Simulation summary

InTi₂N MAX phase, Zn(In), 25% Zn doping by PBE+rVV10L → electronic DOS in a window of about ±0.4 eV centered on the Fermi energy 0.490 states/eV per atom
CoNi3Si4 in Pmn21 by DFT-LDA → electronic DOS in a window of about ±0.4 eV centered on the Fermi energy 0.289 states/eV per atom
CdO in No. 136 by GGA-PBEsol → E_f -1.00 eV/atom; vs experiment: CdO (cubic, Fm-3m): formation enthalpy = -258.4 kJ/mol (298 K)
PbSnS₂(110) surface in No. 123, 11.8 Å thick film by HSE → CBM depth below vacuum 2.92 eV
SnGeSe2 in Pmc21, sheet, 2 layers by rev-vdW-DF2 (remark: doubtful) → valence band maximum below the vacuum level 4.97 eV
orthorhombic SnTi₃(001) surface, 7.0 Å thick film by GGA-PBEsol → avg. NN distance r_NN 2.780 Å, distance between the top and bottom atomic planes of the slab 5.190 Å, minimum atomic pair distance r_min 2.715 Å
WPSb(010) surface in No. 36, 6.0 Å thick film by DFT-LDA → CBM depth below vacuum 4.75 eV
ZnCdSe₂(11-20) surface in No. 160, 12.6 Å thick film by HSE06@PBE → calculated bandgap 2.10 eV; vs experiment: bulk ZnCdSe2 (alloy, F-43m): band gap = 2.1 eV (experimental value quoted from Adachi's 2009 compilation)
chalcostibite CuSbS₂(010) surface, 7.7 Å thick film by GGA-PBE → specific surface energy 0.19 J/m²
CdSb in No. 61 by DFT-LDA → average volume per atom 27.6 Å^3/atom; vs experiment: volume = 28.46 Å³/atom (diffraction)
GeCSi10 in Cm by PET-OMAD-S (machine-learned potential) → bulk modulus B_0 95 GPa
LiCaN in Pnma, (010) surface, 7.3 Å film by HSE06@PBE → valence band maximum below the vacuum level 3.78 eV